Calculated properties

BeWN2 [R3m] by r2SCANh -> calculated minimum direct band gap 2.04 eV, calculated E_gap with SO coupling 1.79 eV, theoretical density 10.41 g/cm3, decomposition energy (negative if stable) -98 meV atom⁻¹
tetragonal Na2Se (disodium selenide) [P4/nmm] by DFT-HSE06 -> calculated minimum direct band gap 2.64 eV
triclinic Mg(ClO4)2·2H2O [P-1] by HSE06+D3 -> calculated minimum direct band gap 8.02 eV, theoretical density 2.26 g/cm3, decomposition energy (negative if stable) 75 meV atom⁻¹
cubic NH4Cl (ammonium chloride) [F-43m] by DFT-PBE -> calculated minimum direct band gap 5.27 eV
monoclinic LaWN3 (lanthanum tungsten nitride) [C2/c] by DFT-HSE06 -> calculated minimum direct band gap 2.70 eV [experiment: LaWN3 (R3c): smallest direct gap = 2.2 eV (powder)]
tetragonal La2PtO4 [I4/mmm] by DFT-HSE06 -> calculated minimum direct band gap 2.41 eV, theoretical density 8.58 g/cm3, decomposition energy (negative if stable) 70 meV atom⁻¹
rhombohedral AgF (argentous fluoride) [R-3m] by DFT-HSE06 -> calculated minimum direct band gap 2.99 eV [experiment: AgF (Fm-3m): smallest direct gap = 4.63 eV (single crystal, direct transition at zone centre)]
rhombohedral NaYTe2 [R-3m] by DFT-PBE -> calculated minimum direct band gap 2.13 eV
Be2As2O7 [P1] by r2SCAN+rVV10 -> calculated minimum direct band gap 4.82 eV
rhombohedral RbNaSi2H6 [R-3] by DFT-HSE06 -> calculated minimum direct band gap 3.62 eV
TmWO4Cl [P-1] by DFT-HSE06 (remark: 4f levels left out) -> calculated minimum direct band gap 5.10 eV
rhombohedral Nb2Mo2O11 [R-3m] by DFT-HSE06 -> calculated minimum direct band gap 3.53 eV